## HfTaGeO6 [Imm2], at 5 GPa
PET-OMat-S (machine-learned potential) results
mean atomic volume: 10.3 Å³/atom

## Eu2Mn15Ga2C3 (europium manganese gallium carbide) [#166]
PBE+U results
mean atomic volume: 12.8 Å³/atom

## Pb4SSeTe2 [P2/m]
PBE results
mean atomic volume: 31.8 Å³/atom

## WZ gallium arsenide
MS2 results
mean atomic volume: 23.0 Å³/atom
experimental value: GaAs (F-43m): volume = 22.59 Å³/atom (diffraction)

## HgCd4Te5 (mercury cadmium telluride) [#82]
PET-OMat-S (machine-learned potential) results
mean atomic volume: 36.5 Å³/atom

## K3AgO2 (potassium silver oxide) [#224], at a pressure of 4 GPa
PBEsol results
mean atomic volume: 17.8 Å³/atom
experimental value: K3AgO2 (P212121) at ambient pressure: volume = 21.24 Å³/atom (diffraction)

## Ni6ZnAlC2 (nickel zinc aluminum carbide) [#123]
PBE results
mean atomic volume: 10.7 Å³/atom

## Zn4Te3S [#215], -0.8% equibiaxial strain in (001)
PBE+D3(BJ) results
mean atomic volume: 26.0 Å³/atom

## LiSbTe2 [P-3m1]
vdW-DF-cx results
mean atomic volume: 28.1 Å³/atom

## GaAlN2 (gallium aluminum nitride) [#160], +1% equibiaxial strain in (0001)
LDA results
mean atomic volume: 10.9 Å³/atom

## ScGaO3 [C2/m], +2.4% biaxial strain in the (010) plane
PBE results
mean atomic volume: 12.6 Å³/atom

## PtNiGe2 (platinum nickel germanide) [#26]
MACE-MPA-0 (machine-learned potential) results
mean atomic volume: 15.3 Å³/atom

## chalcopyrite cadmium germanium arsenide, -0.75% equibiaxial strain in (001)
PBEsol results
mean atomic volume: 24.8 Å³/atom

## HfSn3S8 (hafnium tin sulfide) [#121]
SevenNet-l3i5 (machine-learned potential) results
mean atomic volume: 22.2 Å³/atom

## paraelectric lithium tantalate
r2SCAN+D3(BJ) results
mean atomic volume: 10.5 Å³/atom
experimental value: LiTaO3 (R3c): volume = 10.57 Å³/atom (293 K, diffraction)

## Cs2LiVS4 (cesium lithium vanadium sulfide) [#70], uniaxially strained by +1.2% along [010]
MACE-MPA-0 (machine-learned potential) results
mean atomic volume: 33.2 Å³/atom
experimental value: unstrained Cs2LiVS4 (Fddd): volume = 29.98 Å³/atom (diffraction)

## alpha-GeTe [R3m]
PBEsol results
mean atomic volume: 26.1 Å³/atom
experimental value: GeTe (Fm-3m): volume = 26.81 Å³/atom (diffraction)

## Pt2GeSi [#25]
PET-OMat-S (machine-learned potential) results
mean atomic volume: 17.3 Å³/atom

## Ga3SbAs2 [#156]
SevenNet-0 (machine-learned potential) results
mean atomic volume: 25.7 Å³/atom

## ZnSiN2 [R3m]
vdW-DF-cx results
mean atomic volume: 10.5 Å³/atom

## AuSi4 (gold silicide) [#68]
PBEsol results
mean atomic volume: 16.0 Å³/atom

## TiWN2 (titanium tungsten nitride) [#187], at a pressure of 2 GPa
PBEsol results
mean atomic volume: 9.6 Å³/atom

## SnGe (tin germanide) [#186], at a pressure of 6 GPa
PBE results
mean atomic volume: 27.1 Å³/atom

## In3GaN4 (indium gallium nitride) [#156], uniaxially strained by +1.6% along [0001]
PET-OMat-S (machine-learned potential) results
mean atomic volume: 15.1 Å³/atom